Computed values

* cubic antiperovskite Mg3SbN(310) surface: r²SCAN surface energy σ 1.09 J m-2
* Tl4PbTe3 (I4/mcm): r2SCAN+rVV10 density 9.05 g/cm3, cohesive energy per atom 2.90 eV atom⁻¹ [expt.: density 9.161 g/cm³ (tetragonal, calculated from measured lattice parameters, X-ray)]
* V7Cr3B16 (Pmm2): r²SCAN net magnetic moment μ 0.00 μB per atom
* LaRuSiO5 (P-1): r²SCAN E_form -2.67 eV atom⁻¹
* LiMnRhO4 (P4_122): r2SCAN+U density 5.29 g/cm3, ΔE vs. competing phases -28 meV/atom
* ScTiSbO6 (P2_1/c): r2SCAN+rVV10 E_form -2.88 eV atom⁻¹
* L12 ZrPt3: r²SCAN density 17.27 g/cm3, ΔE vs. competing phases 14 meV/atom, cohesive energy per atom 6.79 eV atom⁻¹, electronic density of states at the Fermi level N(EF) 0.11 per eV per atom
* HfTiSe3 (P3m1): r2SCAN+rVV10 largest atomic magnetic moment 0.99 Bohr magnetons, μ_0M_s 0.00 T, magnitude of the spin polarisation P at the Fermi energy 7 %, energy gain of the FM state over the most stable alternative spin configuration -28 meV per magnetic atom
* CrSb2O4 (P4_2/mbc): r²SCAN largest atomic magnetic moment 2.40 Bohr magnetons, μ_0M_s 0.00 T, magnitude of the spin polarisation P at the Fermi energy 0.00 %, energy gain of the FM state over the most stable alternative spin configuration -39 meV per magnetic atom
* Li2CoSn5 (I2_12_12_1): r²SCAN density 5.93 g/cm3, cohesive energy per atom 3.03 eV atom⁻¹, electronic density of states at the Fermi level N(EF) 0.283 per eV per atom
* Ti2TcO6 (P2_1/c): r2SCAN+U net magnetic moment μ 0.00 μB per atom
* NaPbSmO4(001) surface (P4_122): r²SCAN (remark: may be polar) surface energy σ 0.93 J m-2
* V4SiAs4 (P21/m): r2SCAN+rVV10 net magnetic moment μ 0.00 μB per atom
* Fe6AlSn (P-6m2), double counting: fixed, bands: r2scan, kelvin: 600: r2SCAN+DMFT at 600 K with a fixed double counting minimum of the magnetic-ion character at the VBM and at the CBM (DMFT, 0 if gapless or if the gap is set by a wide band) 0.00 %, mean long-time local moment on iron in dynamical mean-field theory 1.59 Bohr magnetons
* Co4NiIr5(100) surface (P2/c): r²SCAN surface energy σ 2.17 J m-2
* Hg4PoS3 (P-43m), start: HSE06: G₀W₀@HSE06 with spin-orbit coupling class margin from G₀W₀ quasiparticle energies 0.71 eV, signed inversion gap at the G0W0 level (negative when bands are inverted) -0.71 eV, lasting inversion energy E_inv at the G_0W_0 level -0.71 eV
* Y2In3N5 (P31m): r²SCAN E_form -0.76 eV atom⁻¹
* Y4InN5 (P3m1): r²SCAN density 6.04 g/cm3, ΔE vs. competing phases 26 meV/atom, cohesive energy per atom 5.84 eV atom⁻¹, electronic density of states at the Fermi level N(EF) 0.08 per eV per atom
* MgScTaO5 (P-1): r2SCAN+U E_form -3.44 eV atom⁻¹
* Ti2MoCr (F-43m): r²SCAN density 6.69 g/cm3, ΔE vs. competing phases 181 meV/atom, cohesive energy per atom 4.51 eV atom⁻¹, electronic density of states at the Fermi level N(EF) 1.34 per eV per atom
* PdGa (Pm-3m): r²SCAN E_form -0.56 eV atom⁻¹ [expt.: PdGa (P213): formation enthalpy -143.2 kJ/mol (powder, direct synthesis calorimetry)]
* VSb3S6 (P2_1/m): r2SCAN+rVV10 density 4.22 g/cm3, ΔE vs. competing phases 44 meV/atom, cohesive energy per atom 3.69 eV atom⁻¹
* WRuIr2Pt (C2/m): r²SCAN density 19.81 g/cm3, ΔE vs. competing phases 26 meV/atom, electronic density of states at the Fermi level N(EF) 0.65 per eV per atom
* ScNbSe4 (P4_122): r2SCAN+rVV10 calculated minimum direct energy gap 0.14 eV
* Mg2Sc2Te5 (Cm): r2SCAN+rVV10 volume per atom 29.6 Å3/atom
* Cs4BaI6 (R-3c): HSE calculated minimum direct energy gap 4.83 eV
* akimotoite (MgSiO3) (R-3): r²SCAN E_form -2.96 eV atom⁻¹ [expt.: formation enthalpy -1509 kJ/mol (akimotoite, 298 K)]
* CoRhGe(001) surface (Cmcm): r²SCAN surface energy σ 1.51 J m-2
* ZnMn2TeO6 (R3): r2SCAN+U+rVV10 E_form -1.68 eV atom⁻¹
* Al8Cr3O15 (P2/m): r2SCAN+U volume per atom 9.9 Å3/atom
* BiNi2TiO6 (R3): r2SCAN+U+rVV10 volume per atom 11.1 Å3/atom
* Mn5AgAs2 (Amm2): r2SCAN+rVV10 net magnetic moment μ 0.00 μB per atom